At the DFT-PBE level, a (100)-oriented Pd4S surface (space group P-42_1c, No. 114) (7.7-Å-thick slab) shows a density of electronic states g(E) within roughly 0.2 eV on either side of the Fermi level of 0.627 states/eV per atom.
According to PET-OMat-S (machine-learned potential), ZrSiC2 (space group R3m, No. 160) has a volume of 13.5 Å³/atom.
According to DFT-PBEsol, the (11-20) surface of In2Ga3As5 (space group R3m) (4.1 Å film) has an E_vac − E_CBM of 3.70 eV.
According to DFT-r2SCAN, a Ga substitutional on Si (GaSi) in NiCo3Si8 (space group Pm-3m, No. 221) (1-in-16 replacement) has a density of electronic states g(E) within roughly 0.4 eV on either side of the Fermi level of 0.303 states/eV per atom.
At the MACE-MPA-0 (machine-learned potential) level, a (001)-oriented Cu3Co surface (space group C2/c, No. 15) (7.0-Å-thick slab) shows a γ_surf of 1.59 J/m².
At the BLYP level, Hf2SrBaO6 (space group I-42m, No. 121) shows a formation energy of -3.50 eV per atom.
At the DFT-PBEsol level, a (010)-oriented Al2InP2As surface (space group Imm2, No. 44) (12.0-Å-thick slab) shows a γ_surf of 0.98 J/m².
According to DFT-r2SCAN, a neutral P antisite on the N site (PN) in Al6PN2As3 (space group P31m, No. 157) (supercell size: 36 atoms) has a calculated widest DOS gap near the Fermi level E_F of 0.391 eV and a calculated energy gap between occupied and unoccupied states of 0.391 eV.
At the DFT (LDA) level, the (110) surface of zinc-blende ZnS (space group F-43m) (13.3 Å film) shows an E_vac − E_CBM of 3.84 eV. As measured, it has an electron affinity of 3.8 eV ((110) face, photoemission ionisation energy minus band gap).
At the optB88-vdW level, a (11-20)-oriented CdAu surface (space group R-3m, No. 166) (6.0-Å-thick slab) shows a density of electronic states g(E) within roughly 0.2 eV on either side of the Fermi level of 0.372 states/eV per atom.
At the PBE+D3 level, Cd2SSe (space group R3m, No. 160) shows a calculated widest DOS gap near the Fermi level E_F of 0.714 eV and a calculated energy gap between occupied and unoccupied states of 0.714 eV.
At the SevenNet-0 (machine-learned potential) level, a (11-20)-oriented wurtzite GaSb surface (6.6-Å-thick slab) shows a γ_surf of 0.31 J/m².
At the WC level, Cd2TeSe (space group P-4m2, No. 115) (remark: doubtful: it includes the strain energy of another functional's geometry) shows a formation energy referenced to the F-43m phases of CdTe and CdSe of 13.80 meV per atom.
According to BLYP, CdLi4P2 (space group R-3m, No. 166) has a B_0 of 30 GPa.
At the HSE06@PBE level, a (110)-oriented slab of BaS (thickness ≈ 11 Å, Ca substituted for the outermost Ba) shows an ionisation energy of 5.21 eV.
At the DFT-r2SCAN level, a neutral missing N atom (VN) (next to 3 Ge) in Si3Ge3N8 (space group R3, No. 146) (28-atom host supercell, chemical potentials taken from the elemental phases) (remark: doubtful: it includes the strain energy of another functional's geometry) shows an E_form of 2.99 eV.